Task: estimate the HSE06@PBE result for cubic N4Si3 (+1.6% isotropic strain within the (110) plane).
Answer: theoretical band gap 4.40 eV
In experiments on unstrained N4Si3 (Fd-3m), the band gap is 5.05 eV.

Q: What does PBE0@PBE give for cassiterite (O2Sn) (at p = 6 GPa)?
A: The theoretical band gap is 3.43 eV.
Experiment gives O2Sn (rutile, P42/mnm) at ambient pressure a band gap of 3.59 eV (direct forbidden).

Task: estimate the PBE result for cubic perovskite O3PbSn.
Answer: theoretical band gap 1.04 eV
Measurements on O3PbSn (Fd-3m) find a band gap of 2.8 eV (powder, UV-vis diffuse reflectance).

Task: estimate the SCAN result for rhombohedral Al2LaLuO6 [#155].
Answer: theoretical band gap 5.48 eV

Task: estimate the HSE06@PBE result for orthorhombic O5Ta2 [#65].
Answer: theoretical band gap 3.97 eV
In the lab, O5Ta2 (phase not stated) shows a band gap of 4.2 eV (300 K).

Q: What does PBEsol give for thortveitite (O7Sc2Si2) [#12] (+1% isotropic strain within the (001) plane)?
A: The theoretical band gap is 4.25 eV.

Task: estimate the r²SCAN result for PX-phase O3PbTi (+2.4% isotropic strain within the (001) plane).
Answer: theoretical band gap 2.74 eV

Q: What does LDA give for L12-ordered AgCu3 (+2% biaxial strain parallel to (001), zero out-of-plane strain)?
A: The theoretical band gap is 0.00 eV.

Task: estimate the PBE result for tetragonal Ba2O6SnTi [#123] (at p = 5 GPa).
Answer: theoretical band gap 1.92 eV

Task: estimate the rSCAN result for orthorhombic CoIn3Ni2 [#65].
Answer: theoretical band gap 0.00 eV

Task: estimate the vdW-DF-cx result for tetragonal AlH4Th2 [#140].
Answer: theoretical band gap 0.00 eV

Task: estimate the HSE06@PBE result for rhombohedral ordered Ge0.75Si0.25O2 [#148] (+1.2% isotropic strain within the (0001) plane).
Answer: theoretical band gap 3.12 eV

Task: estimate the WC result for tetragonal ordered In0.5Al0.5P [#115] (-1.5% isotropic strain within the (001) plane).
Answer: theoretical band gap 1.37 eV
Experiment gives In0.5Al0.5P (zincblende random alloy, F-43m) a smallest direct gap of 2.6 eV (film, low-temperature optical absorption).

Q: What does r²SCAN+SOC give for cubic AuLi3 [#225]?
A: The theoretical band gap is 0.00 eV.

Q: What does BLYP give for Cd2ZnTe3 [I-4m2] (at 4 GPa)?
A: The theoretical band gap is 0.74 eV.

Q: What does PBE give for cubic Na2O4W?
A: The theoretical band gap is 4.98 eV.